r²SCAN run on hexagonal Mo₃CuSe₃ (P6₃/m) finished: ΔE_f = -0.38 eV atom⁻¹
r²SCAN run on Mn2Ge (P4/nmm) finished: ΔE_f = -0.18 eV atom⁻¹
G₀W₀@r²SCAN run on elpasolite YLiCs₂Br₆ finished: minimum over k of E_c(k) − E_v(k) in r2SCAN-based G0W0 = 6.92 eV, E_g,dir − E_g (G0W0 on r2SCAN) = 0.00 eV; vs measured: band gap 5.7 eV
r²SCAN+U run on Li2CoSiO4 (Cm) finished: magnetization M = 0.00 μ_B/atom
r²SCAN run on monoclinic Al₂Si₂O₇ (C2/m) finished: rigidity modulus = 75.8 GPa, E-modulus = 201 GPa
r²SCAN+U run on triclinic Sn₂FeFrO₆ (P1̄) finished: site magnetic moment (max.) = 3.99 Bohr magnetons, FM stabilisation energy against the most favourable competing order = -5.5 meV per magnetic atom
r²SCAN run on hexagonal KCdCO₃F (P6̄c2) finished: ΔE_f = -1.94 eV atom⁻¹
HSE06 run on 1T-Sc₂CCl₂ finished: computed minimum direct band gap = 2.01 eV
r²SCAN+U run on rhombohedral Ti₃La₂Ba₃O₁₂ (R3), NSP calculation finished: volume per atom = 15.2 Å^3/atom
r²SCAN run on trigonal WFe₂Si (P3m1) finished: magnetization M = 0.05 μ_B/atom
r²SCAN run on PbFCl-type LaSeF (P4/nmm) finished: volume per atom = 20.6 Å^3/atom
r²SCAN+D4 run on rhombohedral SbSI₃Cl₆ (R3̄m) finished: ΔE_f = -0.40 eV atom⁻¹
r²SCAN+U run on tetragonal HeCoF₃ (I4₁/amd) finished: computed band gap = 2.00 eV
PBE run on K3MoF6 (Fm-3m) finished: theoretical density = 2.85 g/cm³, energy relative to the most stable decomposition products = 44 meV per atom, energy of cohesion = 4.18 eV atom⁻¹; vs measured: density 3.23 g/cm³ ((NH4)3FeF6 type)
r²SCAN run on trigonal OsRe₃N (P3̄m1) finished: magnetization M = 0.00 μ_B/atom
HSE06 run on SiBr4 (P21/c) finished: computed band gap = 5.37 eV
r²SCAN+rVV10 run on monoclinic CrCl₂ (P2₁/c) finished: volume per atom = 22.7 Å^3/atom; vs measured: CrCl2 (Pnnm): volume 22.88 Å³/atom (diffraction)
r²SCAN+D3 run on trigonal CuNI (P3̄m1) finished: volume per atom = 25.7 Å^3/atom
r²SCAN run on antiperovskite InTi₃C finished: rigidity modulus = 98.3 GPa, E-modulus = 244 GPa
HSE06 run on cubic VTlCs₂F₆ (Fm3̄m) finished: computed minimum direct band gap = 3.71 eV
PBE run on rhombohedral TiCu₄S₄ (R3m) finished: volume per atom = 18.4 Å^3/atom
r²SCAN+U run on monoclinic RuTiO₄ (P2₁/c) finished: volume per atom = 10.6 Å^3/atom
r²SCAN run on α-ThCl₄ finished: magnetization M = 0.00 μ_B/atom
r²SCAN+rVV10 run on CsPbCl3 (Fddd) finished: theoretical density = 3.74 g/cm³, energy relative to the most stable decomposition products = 96 meV per atom, energy of cohesion = 3.30 eV atom⁻¹; vs measured: CsPbCl3 (cubic perovskite, Pm-3m): density 4.168 g/cm³ (323 K, X-ray density)